Calculations on AgCu₂Ga (P4/mmm) with DFT-LDA yield a volume of 13.1 Å³ per atom. Calculations on SrCaGa2 (Amm2) with WC yield a volume of 27.3 Å³ per atom. With PET-OMat-S (machine-learned potential), we obtain for AlCLaY₂ (P4/mmm) a volume of 24.9 Å³ per atom. With r2SCAN+D3(BJ), we obtain for Pt₅S₃Se₅Te₂ (P3m1) (-1% biaxial strain parallel to (0001)) a volume of 21.1 Å³ per atom. With rVV10, we obtain for Hf₂PtTe₆ (P-3m1) a volume of 30.0 Å³ per atom. Calculations on ordered Sn₀.₅Ge₀.₂Si₀.₃ (Imm2) (-1.6% biaxial strain parallel to (100)) with HISS yield a volume of 26.5 Å³ per atom. Calculations on RuZr (R-3m) with DFT (PBEsol) yield a volume of 16.9 Å³ per atom. Experiment gives RuZr (Pm-3m) a volume of 17.21 Å³/atom (diffraction). With r2SCAN+D3(BJ), we obtain for Sb2Se2Te (R3m) (-0.5% uniaxial strain along [0001]) a volume of 28.7 Å³ per atom. Experiment gives unstrained Sb2Se2Te (R3m) a volume of 28.79 Å³/atom (diffraction).